Calculated properties

When SnNiLuLi [#216] is calculated with WC, the average volume per atom is 16 Å^3/atom.

We ran r2SCAN meta-GGA on BaNb2O6 [Pbcn] and found that its average volume per atom is 15 Å^3/atom. As measured, BaNb2O6 (P21/c) has a volume of 13.86 Å³/atom (diffraction).

When Ta2NbMo3 [R-3m] is calculated with PET-MAD-S 1.6 (machine-learned potential), the average volume per atom is 17 Å^3/atom.

We ran PET-OMat-S (machine-learned potential) on MoNb10 [#12] (under 2 GPa pressure) and found that its average volume per atom is 18 Å^3/atom.

When InTiBr6 [#148] is calculated with optB88-vdW, the average volume per atom is 29 Å^3/atom.

We ran r2SCAN meta-GGA on Al3GaBSb5 [#160] and found that its average volume per atom is 27 Å^3/atom.

When Co2YGe2 [#139] is calculated with HSE06 hybrid DFT, the average volume per atom is 15 Å^3/atom.

We ran GGA-PBEsol on Ti3TaAl2C2 [P3m1] (+1.5% biaxial strain in the (10-10) plane) and found that its average volume per atom is 14 Å^3/atom.

When Zn2Mg [#15] (+0.5% (001) biaxial strain) is calculated with r2SCAN meta-GGA, the average volume per atom is 16 Å^3/atom. Experiment gives unstrained Zn2Mg (P63/mmc) a volume of 16.23 Å³/atom (diffraction).

We ran rev-vdW-DF2 on Au2Nb [#191] (-1.5% (11-20) biaxial strain) and found that its average volume per atom is 17 Å^3/atom. Measurements on unstrained Au2Nb (P6/mmm) find a volume of 16.69 Å³/atom (diffraction).

When C2N4O4Te3 [#15] is calculated with rVV10, the average volume per atom is 17 Å^3/atom.

We ran MACE-MPA-0+D3(BJ) (machine-learned potential) on ZrBi2SnO6 [#146] and found that its average volume per atom is 16 Å^3/atom.

When ZnPd2 [#62] is calculated with PET-OMat-S (machine-learned potential), the average volume per atom is 15 Å^3/atom.

When SrNi2Pb2 [I4/mmm] is calculated with GGA-PBEsol, the average volume per atom is 23 Å^3/atom.

We ran revTPSS on MgScAl6 [P4/mmm] (+1% biaxial strain in the (001) plane) and found that its average volume per atom is 17 Å^3/atom.

We ran SevenNet-l3i5 (machine-learned potential) on CuLiRbAs [#11] (+2% (001) biaxial strain) and found that its average volume per atom is 27 Å^3/atom.

We ran AM05+U on cubic VCaO3 and found that its average volume per atom is 11 Å^3/atom.

When FeO4 [C2/c] (at 1.5 GPa) is calculated with HSE06+D3 (remark: doubtful: two programs disagree under rev-vdW-DF2), the average volume per atom is 13 Å^3/atom.

When AgBiTe2 [I-42d] is calculated with N12-SX, the average volume per atom is 38 Å^3/atom. Experimentally, AgBiTe2 (P-3m1) has a volume of 29.89 Å³/atom (diffraction).

When ZrHf2GeO8 [#121] is calculated with MACE-MPA-0 (machine-learned potential), the average volume per atom is 11 Å^3/atom.

We ran GGA-PBEsol on Al3Pt2 [#164] and found that its average volume per atom is 16 Å^3/atom.

We ran sX-LDA on InNF [C2/m] (remark: doubtful: it relaxed to a cell whose proportions differ from the given one's by over 8%) and found that its average volume per atom is 20 Å^3/atom.

When Ir3AgNiRh [#38] is calculated with GGA-PBEsol, the average volume per atom is 14 Å^3/atom.

When Mg3AuRh4 [#123] is calculated with PET-OMat-S (machine-learned potential), the average volume per atom is 15 Å^3/atom.